SnSi₃ (P-4m2) by DFT-LDA → volume 22.8 A^3/atom
NaAgSc₂Se₄ (P4/mmm) by DFT (PBE) → volume 21.7 A^3/atom
PbHfS₃ (Pnma) by DFT (PBE) → volume 24.8 A^3/atom [experiment: volume 23.40 Å³/atom (diffraction)]
CoWP (Pnma) by vdW-DF → volume 12.8 A^3/atom
InGaP2 (Amm2) by PET-OMAD-S+D3(BJ) (machine-learned potential) → volume 22.0 A^3/atom
VMoH (Cm) by DFT (PBE) → volume 10.6 A^3/atom
orthorhombic Ag₃Sn by MACE-MPA-0 (machine-learned potential) → volume 19.5 A^3/atom [experiment: volume 18.49 Å³/atom (diffraction)]
zinc-blende indium(III) nitride by PET-OMat-S+D3(BJ) (machine-learned potential) → volume 15.8 A^3/atom [experiment: InN (P63mc): volume 15.39 Å³/atom (diffraction)]
PbSnSSe (R3m) by DFT (PBE) → volume 28.1 A^3/atom
KNaGa3 (I4/mmm) by PET-MAD-S 1.6 (machine-learned potential) → volume 25.3 A^3/atom
Si₄Ge₃C (Cm) by DFT (PBEsol) → volume 18.0 A^3/atom
SnGeSi₁₀ (P1) by GFN1-xTB (tight binding) → volume 22.8 A^3/atom
Mg₃ZnS₄ (R-3m) by PET-OMAD-S (machine-learned potential) → volume 17.0 A^3/atom
BeCdZnSe₃ (P3m1) by PET-OMAD-S+D3(BJ) (machine-learned potential) → volume 21.6 A^3/atom
AgInSSe (R3m) by PET-MAD-S 1.6 (machine-learned potential) → volume 21.2 A^3/atom
NiAl (nickel monoaluminide) (Pmmn) by DFT (PBE) → volume 12.6 A^3/atom [experiment: NiAl (Pm-3m): volume 11.96 Å³/atom (diffraction)]
W3Mo2 (Fmmm) by EAM (force field) → volume 15.8 A^3/atom
ZrPtSi (Pnma) by SevenNet-l3i5 (machine-learned potential) → volume 16.6 A^3/atom [experiment: volume 16.17 Å³/atom (295 K, diffraction)]
Sr₂ZrTiO₆ (I4/m) by DFT-LDA → volume 12.4 A^3/atom
ZrTiO₄ (zirconium titanate) (Pmc2₁) by rigid-ion Morse (force field) → volume 19.0 A^3/atom
Sr₂PbTiO₆ (I4/m) by MACE-MPA-0 (machine-learned potential) → volume 13.7 A^3/atom
ScInGa₂N₄ (Pm) by PET-OMat-S (machine-learned potential) → volume 13.5 A^3/atom
corundum-type In2O3 (R-3c) by DFT (PBE) → volume 13.4 A^3/atom [experiment: volume 12.61 Å³/atom (diffraction)]
Pb₂HfZrO₆ (P4mm) by SevenNet-0 (machine-learned potential) → volume 14.9 A^3/atom
MgCo₂O₄ (magnesium cobaltite) (Cmcm) by DFT-LDA → volume 8.2 A^3/atom
α-nickel monosulfide by DFT (PBE) → volume 13.5 A^3/atom [experiment: volume 13.60 Å³/atom (diffraction)]
Cd3Zn3Se3Te2S (Cm) by PET-OMat-S (machine-learned potential) → volume 28.0 A^3/atom
L10 NiFe by PET-OMat-S (machine-learned potential) → volume 11.2 A^3/atom [experiment: volume 11.49 Å³/atom (diffraction)]
Sc2Al3InN6 (C2/m) by DFT (r2SCAN) → volume 10.3 A^3/atom
CoPtNi (P4/nmm) by SevenNet-0 (machine-learned potential) → volume 12.6 A^3/atom
GaAlO₃ (Cm) by DFT (PBE) → volume 10.3 A^3/atom
body-centered cubic niobium metal by DFT (r2SCAN) → volume 18.3 A^3/atom [experiment: volume 17.98 Å³/atom (diffraction)]